Simulation summary

* cubic Cu in Fm-3m, no. 225: DFT (PBE) (remark: doubtful) ρ 8.735 g/cc [lab value: density = 8.92 g/cm³ (annealed)]
* simple cubic As: WC C44 25.26 GPa
* rock-salt AlP: revPBE+D3(BJ) atomic volume 15.2 Å^3/atom
* NiWO4 in Cmmm, spins alternating (110) planes: optB88-vdW total magnetic moment per atom 0.00 μ_B/atom
* orthorhombic CrSBr in Pmmn, no. 59: hybrid DFT (HSE06) total magnetic moment per atom 1.00 μ_B/atom [lab value: saturation moment per atom = 0.9167 μB (orthorhombic layered van der Waals, single crystal, in a saturating field, magnetization)]
* NaBiTi2O6 in R3, at 4 GPa: DFT-LDA ρ 6.421 g/cc, avg. NN distance rNN 1.959 Å, shortest distance between bismuth and a neighbouring atom 2.346 Å [lab value: Na0.5Bi0.5TiO3 (alloy, rhombohedral perovskite, R3c) at ambient pressure: density = 6.01 g/cm³ (ceramic, X-ray density, powder XRD Rietveld)]
* MnZn4S5 in P3m1: DFT (PBE) orientationally averaged effective hole mass (harmonic average) 0.659 m₀, maximum atom-resolved spin moment 4.296 Bohr magnetons
* hexagonal CdSe, -1.2% (0001) biaxial strain: DFT (PBE) me* 0.06 m₀ [lab value: unstrained CdSe (P63mc): electron mass = 0.13 m_e (mean value)]
* LiCu6Cd in P4/mmm: PET-OMat-S (machine-learned potential) formation energy from the elements 0.02 eV atom⁻¹
* orthorhombic Ta2C3 in Pnma, no. 62: PET-OMAD-S (machine-learned potential) incompressibility 244 GPa
* Bi2Te3, two-dimensional structure: RPBE+D3 CBM depth below vacuum 4.22 eV
* InAlO3 in R3c: DFT (PBE) lowest q = 0 optical phonon frequency ν_opt (minus sign if imaginary) 140.6 cm^-1, ε∞ (isotropic average) 4.227
* bcc Fe, +2% (001) biaxial strain: PET-OMat-S (machine-learned potential) atomic volume 11.7 Å^3/atom [lab value: unstrained Fe (Im-3m): volume = 11.64 Å³/atom (10 K, diffraction)]
* cubic CsPbBr3 in Pm-3m: DFT (PBEsol) atomic volume 40.7 Å^3/atom [lab value: volume = 40.45 Å³/atom (diffraction)]
* trigonal CdPbSe2 in P3m1, no. 156: HSE06@PBE calculated bandgap 1.42 eV
* Pb3SiO in Pm-3m, on the lattice of Ba3SiO: DFT (r2SCAN) calculated bandgap 0.00 eV
* orthorhombic NbTaO5 in Pmn21, no. 31: DFT (PBEsol) orientationally averaged effective hole mass (harmonic average) 2.280 m₀
* CdCrNiO4 in Cmcm: DFT (r2SCAN) maximum atom-resolved spin moment 1.880 Bohr magnetons
* triclinic Na2H4NiSe2O10 in P-1, no. 2: DFT (PBE) (remark: doubtful: the differences between the cells may be largely numerical noise or rounding) orientationally averaged effective hole mass (harmonic average) 7.090 m₀
* GeSe, two-dimensional structure, in-plane strain: +0.8%, biaxial: DFT (PBE) orientationally averaged effective hole mass (harmonic average) 0.141 m₀
* hexagonal MnNa6O4 in P63mc, no. 186: PBE+U atomic volume 14.2 Å^3/atom
* hexagonal MoTaS4 in P-6m2, no. 187, +1% (0001) biaxial strain, out-of-plane dimension fixed: PBE+D3(BJ) density of electronic states g(E) within roughly 0.2 eV on either side of the Fermi level 0.392 states/eV per atom, strain energy 2.983 meV per atom, avg. in-plane stress (+ = tension) 2.638 GPa
* cubic Ni2CoRu in F-43m, no. 216: AM05 atomic volume 11.3 Å^3/atom
* rhombohedral Zn2Mg5O7 in R-3m, no. 166: rigid-ion Morse (force field) (remark: without LO-TO splitting) maximum zone-center phonon frequency (no LO-TO splitting) 718 cm^-1